Task: estimate the r²SCAN+U result for TlNpCl5 (C2/c).
Answer: volume per atom 34.5 Å³ per atom

Task: estimate the DFT (r2SCAN) result for LaCuAu4In2 (R-3m).
Answer: volume per atom 20.8 Å³ per atom

Q: What does r²SCAN+rVV10 give for C3H11ClNOP (P-1)?
A: The volume per atom is 9.7 Å³ per atom.
When C3H11ClNOP (P-1) is measured, the volume is 9.91 Å³/atom (106 K, diffraction).

Q: What does DFT (r2SCAN) give for Cu5ZnAl4 (P4/mmm)?
A: The volume per atom is 12.8 Å³ per atom.

Q: What does DFT (r2SCAN) give for Ce2UOs3 (R-3m)?
A: The volume per atom is 19.7 Å³ per atom.

Q: What does DFT (r2SCAN) give for V2ZnGa (P4/mmm)?
A: The volume per atom is 14.0 Å³ per atom.

Q: What does DFT (r2SCAN) give for La5Sn3I (P63/mcm)?
A: The volume per atom is 33.1 Å³ per atom.
Measurements on La5Sn3I (P63/mcm) find a volume of 31.45 Å³/atom (diffraction).

Task: estimate the DFT (r2SCAN) result for Sc5Ir2Au2 (Cmce).
Answer: volume per atom 19.8 Å³ per atom

Task: estimate the DFT (r2SCAN) result for ordered Hf1.5Zr0.5Cu (P4mm).
Answer: volume per atom 18.7 Å³ per atom

Q: What does r²SCAN+rVV10 give for Ba2GaTe4 (P2_1/m)?
A: The volume per atom is 36.3 Å³ per atom.

Q: What does DFT (r2SCAN) give for HfVGe (P4/nmm)?
A: The volume per atom is 16.5 Å³ per atom.

Task: estimate the DFT (r2SCAN) result for La2Sc2O (P4/mmm).
Answer: volume per atom 24.2 Å³ per atom

Task: estimate the DFT (r2SCAN) result for Ba3Pd2Zn9 (Immm).
Answer: volume per atom 22.4 Å³ per atom

Task: estimate the DFT (r2SCAN) result for SrYNpO6 (P-31c).
Answer: volume per atom 16.2 Å³ per atom

Q: What does DFT (r2SCAN) give for YAmN2 (R-3m)?
A: The volume per atom is 15.1 Å³ per atom.

Task: estimate the DFT (r2SCAN) result for Tl2ThTeO6 (Fm-3m).
Answer: volume per atom 15.4 Å³ per atom